DFT results

Q: What does PBE+U give for Cs2RbFeF6 (Fm-3m)?
A: The atomic volume is 20.7 Å³ per atom.

Task: estimate the PBE+D3(BJ) result for WPBr (P-6m2).
Answer: atomic volume 17.8 Å³ per atom

Task: estimate the PBE result for ZrN (P63/mmc, no. 194).
Answer: atomic volume 12.1 Å³ per atom
In experiments on ZrN (Fm-3m), the volume is 11.99 Å³/atom (diffraction).

Task: estimate the PBE result for HfGeO4 (I-4m2, no. 119).
Answer: atomic volume 12.7 Å³ per atom
Measurements on HfGeO4 (I41/a) find a volume of 10.34 Å³/atom (diffraction).

Task: estimate the PBEsol result for CaPbZr2O6 (Amm2, no. 38) (under 16 GPa).
Answer: atomic volume 12.5 Å³ per atom

Task: estimate the PET-OMat-S+D3(BJ) (machine-learned potential) result for Sn5S3Se7 (Cm, no. 8).
Answer: atomic volume 24.9 Å³ per atom

Task: estimate the GFN1-xTB (tight binding) result for Ti5CN4 (R-3m, no. 166) (biaxial ε∥ = -1%, (11-20) plane).
Answer: atomic volume 9.2 Å³ per atom

Q: What does PBE+U give for Ba2ZrTiO6 (P4/mmm) (+1% biaxial strain in the (100) plane)?
A: The atomic volume is 14.5 Å³ per atom.

Task: estimate the PBEsol result for InGa4P3As2 (R3m, no. 160).
Answer: atomic volume 22.1 Å³ per atom

Task: estimate the PBE result for La2GaScO6 (P4/mmm, no. 123).
Answer: atomic volume 12.8 Å³ per atom

Task: estimate the PET-MAD-S 1.6 (machine-learned potential) result for Hf2Nb2Mo2C5 (Cm, no. 8).
Answer: atomic volume 12.3 Å³ per atom

Q: What does GFN1-xTB (tight binding) give for CoNi3Si8 (Cmmm, no. 65) (biaxial ε∥ = +3%, (001) plane)?
A: The atomic volume is 14.9 Å³ per atom.